According to RS-DDH, Fe substituting for Al in ZnAl2O4 spinel (space group Fd-3m) (1 in 16) has a computed maximum bandgap in the neighbourhood of the Fermi energy of 5.466 eV, a computed gap between the highest occupied and lowest unoccupied levels of 5.466 eV, a total spin magnetic moment of the cell of 5 μB and a maximum spin magnetic moment on a single atom of 4.196 μB. According to hybrid DFT (HSE06), a Nb atom occupying a Ta lattice site (Nb_Ta) in thoreaulite (O6SnTa2) (site fraction 1/8) has a computed maximum bandgap in the neighbourhood of the Fermi energy of 2.957 eV and a computed gap between the highest occupied and lowest unoccupied levels of 2.957 eV. At the DFT (PBEsol) level, B substituting for Al in ZnAlSiN3 (space group P1) (1 in 6) (remark: doubtful: it relaxed to a cell whose proportions differ from the given one's by over 8%) shows a computed maximum bandgap in the neighbourhood of the Fermi energy of 3.450 eV and a computed gap between the highest occupied and lowest unoccupied levels of 3.450 eV. According to hybrid DFT (HSE06), CsKSb3 (space group Fmmm) has a computed maximum bandgap in the neighbourhood of the Fermi energy of 0.298 eV and a computed gap between the highest occupied and lowest unoccupied levels of 0.298 eV. At the hybrid DFT (HSE06) level, a neutral N vacancy (site 2 of 4) in InAlN2 (space group Pmn21) (32-atom cell) (remark: doubtful) shows a computed maximum bandgap in the neighbourhood of the Fermi energy of 1.907 eV, a total spin magnetic moment of the cell of 0.500 μB and a maximum spin magnetic moment on a single atom of 0.087 μB. Experiment gives Al0.5In0.5N (alloy, wurtzite, P63mc) an optical gap of 2.56 eV (film, sputtered on sapphire, degenerate n-type 10^20-10^21 cm-3, Burstein-Moss shifted). According to hybrid DFT (HSE06), a Ba atom occupying a Cs lattice site (Ba_Cs) in Cs2O7U2 (space group No. 12) (x_Ba = 16.7%) has a computed maximum bandgap in the neighbourhood of the Fermi energy of 1.751 eV, a computed gap between the highest occupied and lowest unoccupied levels of 0.849 eV, a total spin magnetic moment of the cell of 1 μB and a maximum spin magnetic moment on a single atom of 1.028 μB. According to hybrid DFT (HSE06), Sc4Cu4Hf4AsS15 (space group Pm) has a computed maximum bandgap in the neighbourhood of the Fermi energy of 0.490 eV and a computed gap between the highest occupied and lowest unoccupied levels of 0.000 eV. At the hybrid DFT (HSE06) level, a Zn atom occupying an Al lattice site (Zn_Al) in Al2MgO4 spinel (space group No. 227) (site fraction 1/16) shows a computed maximum bandgap in the neighbourhood of the Fermi energy of 5.684 eV, a computed gap between the highest occupied and lowest unoccupied levels of 0.463 eV, a total spin magnetic moment of the cell of 1 μB and a maximum spin magnetic moment on a single atom of 0.125 μB. According to HISS, a neutral As-on-In antisite (As_In) (site 2 of 4) in As7In8Sb (space group No. 146) (supercell size: 32 atoms) has a computed maximum bandgap in the neighbourhood of the Fermi energy of 0.705 eV and a computed gap between the highest occupied and lowest unoccupied levels of 0.705 eV. At the hybrid DFT (HSE06) level, Al3N4Sc (space group No. 156) shows a computed maximum bandgap in the neighbourhood of the Fermi energy of 4.055 eV and a computed gap between the highest occupied and lowest unoccupied levels of 4.055 eV. According to r²SCAN+D4, a S atom occupying a F lattice site (S_F) (next to 1 Bi and 1 Zn) in Bi2F8Zn (space group No. 12) (site fraction 1/32) (remark: doubtful) has a computed maximum bandgap in the neighbourhood of the Fermi energy of 2.479 eV. According to RS-DDH, Mg substituting for Sc in ScOF (space group Fddd) (1 in 8) has a computed maximum bandgap in the neighbourhood of the Fermi energy of 6.002 eV, a computed gap between the highest occupied and lowest unoccupied levels of 0.000 eV, a total spin magnetic moment of the cell of 1 μB and a maximum spin magnetic moment on a single atom of 0.185 μB. According to M11, Bi4Se7Si (space group No. 164) has a computed maximum bandgap in the neighbourhood of the Fermi energy of 4.822 eV and a computed gap between the highest occupied and lowest unoccupied levels of 4.822 eV. According to hybrid DFT (HSE06), a neutral native Mg interstitial (Mg_i) in Cd2MgSe3 (space group No. 8) (supercell size: 24 atoms) has a computed maximum bandgap in the neighbourhood of the Fermi energy of 1.004 eV and a computed gap between the highest occupied and lowest unoccupied levels of 0.650 eV. At the hybrid DFT (HSE06) level, a Hf atom occupying a Nb lattice site (Hf_Nb) in scheelite LaNbO4 (x_Hf = 12.5%) shows a computed maximum bandgap in the neighbourhood of the Fermi energy of 5.328 eV, a computed gap between the highest occupied and lowest unoccupied levels of 0.000 eV, a total spin magnetic moment of the cell of 1 μB and a maximum spin magnetic moment on a single atom of 0.150 μB. Experimentally, LaNbO4 (C2/c) has an optical gap of 4.35 eV (from a fit that allows for excitons, at an unstated temperature, by diffuse reflectance, on a powder). At the CAM-B3LYP level, a neutral Al vacancy in LaAlGeO5 (space group C2/c) (48-atom cell) (remark: doubtful) shows a computed maximum bandgap in the neighbourhood of the Fermi energy of 2.479 eV. According to DFT (PBEsol), a Pt atom occupying a Bi lattice site (Pt_Bi) (site 2 of 2) in β-BiO4Ta (site fraction 1/4) has a computed maximum bandgap in the neighbourhood of the Fermi energy of 2.303 eV and a computed gap between the highest occupied and lowest unoccupied levels of 0.039 eV. Experimentally, undoped BiO4Ta (P-1) has a band gap of 3.06 eV (powder, UV-vis diffuse reflectance). At the hybrid DFT (HSE06) level, an As atom occupying an O lattice site (As_O) (site 1 of 4) in La2NbO8Ta (space group No. 5) (site fraction 1/16) (remark: doubtful) shows a computed maximum bandgap in the neighbourhood of the Fermi energy of 1.573 eV. According to hybrid DFT (HSE06), the neutral Se vacancy (V_Se) (site 3 of 3) in Mo3Se3Te5W (space group No. 1) (supercell size: 24 atoms) has a computed maximum bandgap in the neighbourhood of the Fermi energy of 0.692 eV and a computed gap between the highest occupied and lowest unoccupied levels of 0.692 eV. At the hybrid DFT (HSE06) level, AsCrSe (space group No. 198) shows a computed maximum bandgap in the neighbourhood of the Fermi energy of 1.511 eV, a computed gap between the highest occupied and lowest unoccupied levels of 1.511 eV and a maximum spin magnetic moment on a single atom of 3.179 μB. At the hybrid DFT (HSE06) level, a neutral Hg interstitial in Hg2SSe (space group I-42d) (32-atom cell) shows a computed maximum bandgap in the neighbourhood of the Fermi energy of 0.613 eV and a computed gap between the highest occupied and lowest unoccupied levels of 0.613 eV. According to DFT (r2SCAN), Bi2GeTe4 (space group No. 166) has a computed maximum bandgap in the neighbourhood of the Fermi energy of 0.829 eV and a computed gap between the highest occupied and lowest unoccupied levels of 0.829 eV. When it is measured, the band gap is 0.2 eV. According to hybrid DFT (HSE06), a Sc atom occupying a Fe lattice site (Sc_Fe) in FeLa2LiO6 (space group No. 148) (site fraction 1/4) (remark: not the ground state) has a computed maximum bandgap in the neighbourhood of the Fermi energy of 1.772 eV, a computed gap between the highest occupied and lowest unoccupied levels of 0.000 eV, a total spin magnetic moment of the cell of 7 μB and a maximum spin magnetic moment on a single atom of 2.783 μB. At the HSE12 level, an Ag atom occupying a Zn lattice site (Ag_Zn) in Be3Se4Zn (space group No. 215) (site fraction 1/8) (remark: doubtful: the k-mesh, or the interpolation on it, may be too coarse) shows a computed maximum bandgap in the neighbourhood of the Fermi energy of 3.112 eV.